Computed values

cubic lithium barium hydride (LiBaH$_3$) [Pm$\bar{3}$m] was studied in LAK, where its formation energy from the elements equals -0.6 eV atom⁻¹. Within PBEsol, Li2VNbO6 [R-3] (remark: doubtful: it includes the strain energy of another functional's geometry) is found to have a formation energy from the elements of -2.5 eV atom⁻¹. trigonal SiPdGe [P31m] was studied in PET-OMAD-S (machine-learned potential), where its formation energy from the elements equals -0.2 eV atom⁻¹. Within MACE-MPA-0 (machine-learned potential), rhombohedral InGa$_2$AlS$_6$ [R3] is found to have a formation energy from the elements of -0.6 eV atom⁻¹. Within LDA, monoclinic W$_3$MoGeSi$_7$ [Cm] (remark: doubtful: it includes the strain energy of another functional's geometry) is found to have a formation energy from the elements of -0.4 eV atom⁻¹. Measurements on WS2 (P63/mmc) find a formation enthalpy of -259.4 kJ/mol (thermochemical tables). 2H-tungsten disulfide was studied in r2SCAN (remark: doubtful: it includes the strain energy of another functional's geometry), where its formation energy from the elements equals -0.9 eV atom⁻¹. trigonal Mo$_2$Se$_3$Te [P3m1] was studied in r2SCAN+rVV10 (remark: doubtful: it includes the strain energy of another functional's geometry), where its formation energy from the elements equals -0.6 eV atom⁻¹. Within PBEsol, hexagonal SiGe$_3$ [P6$_3$mc] is found to have a formation energy from the elements of 0.0 eV atom⁻¹. Within r2SCAN+rVV10, Li2SbPO6 [R-3] is found to have a formation energy from the elements of -2.0 eV atom⁻¹. tetragonal Fe$_2$OSe [P4/mmm] was studied in PBE+D2 (remark: not the ground state), where its formation energy from the elements equals -0.5 eV atom⁻¹. Within SevenNet-l3i5 (machine-learned potential), rhombohedral PbSnSSe [R3m] is found to have a formation energy from the elements of -0.5 eV atom⁻¹. cubic ScCoTe [P$\bar{4}$3m] was studied in PBEsol (remark: doubtful), where its formation energy from the elements equals -0.3 eV atom⁻¹. Within PBE+D3(BJ), trigonal WHfS$_3$Te [P3m1] is found to have a formation energy from the elements of -0.8 eV atom⁻¹. In2GaSb3 [P3m1] was studied in MACE-MPA-0 (machine-learned potential), where its formation energy from the elements equals -0.1 eV atom⁻¹. Within WC, orthorhombic Pd$_2$GeSi [Pmc2$_1$] (remark: doubtful: it includes the strain energy of another functional's geometry) is found to have a formation energy from the elements of -0.5 eV atom⁻¹. Within r2SCAN, Hf8C3N3 [C2/m] (C2/m order with 33% unlike pairs) is found to have a formation energy from the elements of -1.4 eV atom⁻¹. Within optB88-vdW, monoclinic W$_2$V$_2$S$_7$Se [Pm] (remark: doubtful: it includes the strain energy of another functional's geometry) is found to have a formation energy from the elements of -1.0 eV atom⁻¹. Within PBEsol, tetragonal SrCaHf$_2$O$_6$ [P4/mmm] (remark: doubtful) is found to have a formation energy from the elements of -3.4 eV atom⁻¹. Within MACE-MPA-0+D3(BJ) (machine-learned potential), rhombohedral InGaSSe [R3m] is found to have a formation energy from the elements of -0.6 eV atom⁻¹. L12 MgAg$_3$ [Pm$\bar{3}$m] was studied in SevenNet-0 (machine-learned potential), where its formation energy from the elements equals -0.2 eV atom⁻¹. tetragonal RuCoNi [I4mm] was studied in PBE (remark: doubtful: it includes the strain energy of another functional's geometry), where its formation energy from the elements equals 0.2 eV atom⁻¹. Within PBE, tetragonal Tb$_4$Ni$_3$Bi$_8$ [P$\bar{4}$m2] is found to have a formation energy from the elements of -0.5 eV atom⁻¹. tetragonal Na$_2$Ca$_2$AsSb [P4mm] was studied in PET-OMat-S (machine-learned potential), where its formation energy from the elements equals -0.7 eV atom⁻¹. Within vdW-DF, monoclinic Li$_2$Mn$_3$VO$_8$ [C2/m] is found to have a formation energy from the elements of -2.3 eV atom⁻¹. Within SevenNet-0 (machine-learned potential), rhombohedral MgSn$_2$O$_4$ [R3m] is found to have a formation energy from the elements of -1.7 eV atom⁻¹. Within SCAN, BaPtF6 [R-3] is found to have a formation energy from the elements of -2.6 eV atom⁻¹. Within PBEsol, monoclinic WMoN$_2$ [Cc] is found to have a formation energy from the elements of -0.5 eV atom⁻¹. Within PBE+D3(BJ), monoclinic BiVSe$_4$ [P2$_1$/m] (initial structure: P21/m) is found to have a formation energy from the elements of -0.3 eV atom⁻¹. Within PBE+U, tetragonal Cs$_2$Na$_4$Ni$_2$O$_5$ [P4$_2$/mnm] is found to have a formation energy from the elements of -1.3 eV atom⁻¹. Within PW91, trigonal HgPbBi$_2$ [P3m1] (remark: doubtful: it includes the strain energy of another functional's geometry) is found to have a formation energy from the elements of 0.2 eV atom⁻¹. tetragonal BaCaHf$_2$O$_6$ [P4/mmm] was studied in PBE, where its formation energy from the elements equals -3.3 eV atom⁻¹. hexagonal MgSi$_3$ [P$\bar{6}$m2] was studied in PBEsol (remark: doubtful: it relaxed to a cell whose proportions differ from the given one's by over 8%), where its formation energy from the elements equals 0.3 eV atom⁻¹.